Simulation summary

Crystal, Symmetry, Method, Calculated band gap [eV], experiment
rhombohedral perovskite HgTiO₃, #161, DFT-HSE06, 2.79, -
ZrSn₂O₆, #31, DD-RSH-CAM with spin-orbit coupling, 4.61, -
ordered Ge₀.₇₅Si₀.₂₅O₂, #71, G0W0 with spin-orbit coupling, 5.31, -
ordered AlSb₀.₈P₀.₂, #160, DFT-HSE06, 0.95, -
Y2PaRu2, C2/c, DFT-r2SCAN, 0.00, -
MoTc6Co, P-6m2, DFT-r2SCAN, 0.00, -
BiGaO₃, #26, DD-r2SCANH with spin-orbit coupling, 3.96, -
CsAu, P63/mmc, DFT-HSE06, 0.00, CsAu (Pm-3m): optical gap 2.6 eV (optical absorption)
PbS, Pnma, HSE06+D3, 1.70, PbS (phase not stated): band gap 0.4 eV (195 K)
K₂MgSn, #194, HSE06+D3, 0.34, -
Ca₃Lu₂Si₃O₁₂, #230, DFT-HSE06, 5.72, -
ScBi, #194, DFT-r2SCAN, 0.00, -
LuBO₃, #15, DFT-HSE06, 7.41, -
BP₄O₇N₃, #9, GW (G0W0@r2SCAN), 8.82, -
KGa2F6, Fm-3m, DFT-r2SCAN, 0.00, -
rhombohedral GeSe, -, DFT-HSE06, 0.65, "GeSe (Pnma): band gap 1.0 eV (single crystal, optical absorption)"
MgSb₂Se₂S₂, #12, DFT-HSE06, 1.94, -
RbKHfTaON3, Pbca, DFT-HSE06, 3.25, -
Sr8As5Br, I-4, G0W0 with spin-orbit coupling, 2.19, -
half-Heusler LiAlGe, -, DFT-r2SCAN, 0.30, -
CuAg2Zn3, P-3m1, DFT-r2SCAN, 0.00, -
Zr₃SnO₈, #3, G0W0 with spin-orbit coupling, 5.71, -
TlAlTe₂, #122, HSE06+D3, 2.10, -
NaAg₃Sc₄S₈, #166, DFT-HSE06, 2.27, -
GaCrF6, R-3, r2SCAN+U, 3.60, -
hexagonal K₂MnF₆, -, r2SCAN+U, 4.08, -
CdI, #166, DD-RSH-CAM with spin-orbit coupling, 3.09, -
AgVWO₆, #9, DD-r2SCANH with spin-orbit coupling, 3.49, -
CuAuSiSe₃, #9, DFT-HSE06, 2.33, -
Cu₆Sn₄Si₆P₁₂S, #217, DFT-HSE06, 1.21, -
AcTaO₄, #14, DFT-HSE06, 5.62, -
BiNbO4, C2/c, DFT-HSE06, 3.71, BiNbO4 (phase not stated): band gap 3.5 eV